DFT results

FeAlTiO5 (Cm)
functional: r²SCAN+U
maximum local magnetic moment: 3.80 μ_B
μ_0M_s: 0.00 T
energy by which FM order is favored over the best competing order: -182 meV per magnetic atom

ZnNi7Al16O32 (Cm)
functional: r²SCAN+U
maximum local magnetic moment: 1.67 μ_B
μ_0M_s: 0.04 T
energy by which FM order is favored over the best competing order: -2 meV per magnetic atom

BaCo2Ge2 (I4/mmm)
functional: DFT (r2SCAN)
maximum local magnetic moment: 1.30 μ_B
μ_0M_s: 0.00 T
absolute DOS spin polarization at EF: 0.00 %
energy by which FM order is favored over the best competing order: -26 meV per magnetic atom

TiTa4Nb4 (I4/mmm)
functional: DFT (r2SCAN)
maximum local magnetic moment: 0.61 μ_B
μ_0M_s: 0.00 T
absolute DOS spin polarization at EF: 0.00 %
energy by which FM order is favored over the best competing order: -12 meV per magnetic atom

Ca23CuF48 (Cmmm)
functional: hybrid DFT (HSE06)
remark: the magnetic order is undecided
maximum local magnetic moment: 0.84 μ_B
μ_0M_s: 0.01 T

SrCrF4 (I4/mcm)
functional: hybrid DFT (HSE06)
remark: the magnetic order is undecided
maximum local magnetic moment: 3.08 μ_B
μ_0M_s: 0.52 T
energy by which FM order is favored over the best competing order: 0.0 meV per magnetic atom

CaSm2FeS5 (I4/mcm)
functional: DFT (r2SCAN)
remark: 4f moments left out; the magnetic order is undecided
maximum local magnetic moment: 3.21 μ_B
μ_0M_s: 0.24 T
absolute DOS spin polarization at EF: 100 %
energy by which FM order is favored over the best competing order: -2 meV per magnetic atom

NdCoGa (Pnma)
functional: DFT (r2SCAN)
remark: 4f moments left out
maximum local magnetic moment: 1.54 μ_B
μ_0M_s: 0.00 T
absolute DOS spin polarization at EF: 0.00 %
energy by which FM order is favored over the best competing order: -56 meV per magnetic atom

CeB2C2 (P4/mbm)
functional: DFT (r2SCAN)
remark: the magnetic order is undecided
maximum local magnetic moment: 0.86 μ_B
μ_0M_s: 0.00 T
absolute DOS spin polarization at EF: 0.00 %
energy by which FM order is favored over the best competing order: -1 meV per magnetic atom
measured: ordered moment 1.5 μB (for Ce, 4.7 K, neutron powder diffraction)

Ti8O13 (P-1)
functional: DFT (r2SCAN)
maximum local magnetic moment: 0.53 μ_B
μ_0M_s: 0.00 T
energy by which FM order is favored over the best competing order: -2 meV per magnetic atom

Ca3Cr2O7 (Cmc2_1)
functional: DFT (r2SCAN)
maximum local magnetic moment: 1.56 μ_B
μ_0M_s: 0.00 T
energy by which FM order is favored over the best competing order: -33 meV per magnetic atom

AuIn15Se16S8 (Cm)
functional: r²SCAN+rVV10
maximum local magnetic moment: 0.33 μ_B
μ_0M_s: 0.00 T
energy by which FM order is favored over the best competing order: -9 meV per magnetic atom

AgV2O6 (P-1)
functional: hybrid DFT (HSE06)
remark: the magnetic order is undecided
maximum local magnetic moment: 0.54 μ_B
μ_0M_s: 0.09 T

Sn8Ge7WF48 (Fmmm)
functional: r²SCAN0
remark: the magnetic order is undecided
maximum local magnetic moment: 0.90 μ_B
μ_0M_s: 0.02 T

Cu2MnTe2 (P2/c)
functional: r²SCAN+rVV10
maximum local magnetic moment: 4.26 μ_B
μ_0M_s: 0.00 T

Ag6SnF12 (R-3)
functional: r²SCAN+rVV10
remark: the magnetic order is undecided
maximum local magnetic moment: 0.22 μ_B
μ_0M_s: 0.08 T
absolute DOS spin polarization at EF: 100 %
energy by which FM order is favored over the best competing order: 4 meV per magnetic atom

Hg3Cd8CrTe12 (P1)
functional: r²SCAN+rVV10
remark: the magnetic order is undecided
maximum local magnetic moment: 3.63 μ_B
μ_0M_s: 0.06 T
energy by which FM order is favored over the best competing order: 1 meV per magnetic atom

Ag18CuN6Se5O18 (P3)
functional: DFT (r2SCAN)
remark: the magnetic order is undecided
maximum local magnetic moment: 0.86 μ_B
μ_0M_s: 0.08 T
energy by which FM order is favored over the best competing order: 2 meV per magnetic atom

Li4FeW2SbO12 (P1)
functional: r²SCAN+U
maximum local magnetic moment: 3.94 μ_B
energy by which FM order is favored over the best competing order: -17 meV per magnetic atom

GdNiGa3Ge (I4mm)
functional: DFT (r2SCAN)
maximum local magnetic moment: 7.08 μ_B
μ_0M_s: 0.00 T
absolute DOS spin polarization at EF: 0.00 %
energy by which FM order is favored over the best competing order: -11 meV per magnetic atom

Lu16Cu15VO48 (P1)
functional: r²SCAN+U
remark: the magnetic order is undecided
maximum local magnetic moment: 0.61 μ_B
μ_0M_s: 0.00 T
absolute DOS spin polarization at EF: 90 %
energy by which FM order is favored over the best competing order: -5 meV per magnetic atom

Mn6FeZnN2 (P4/mmm)
functional: DFT (r2SCAN)
remark: the magnetic order is undecided
maximum local magnetic moment: 3.09 μ_B
μ_0M_s: 1.59 T
absolute DOS spin polarization at EF: 13 %
energy by which FM order is favored over the best competing order: -13 meV per magnetic atom

NiIn24Si11S36 (P1)
functional: r²SCAN+rVV10
remark: the magnetic order is undecided
maximum local magnetic moment: 1.28 μ_B
μ_0M_s: 0.01 T
energy by which FM order is favored over the best competing order: -1 meV per magnetic atom

Cr5Si (Cmmm)
functional: DFT (r2SCAN)
maximum local magnetic moment: 2.23 μ_B
μ_0M_s: 0.00 T
absolute DOS spin polarization at EF: 0.00 %
energy by which FM order is favored over the best competing order: -115 meV per magnetic atom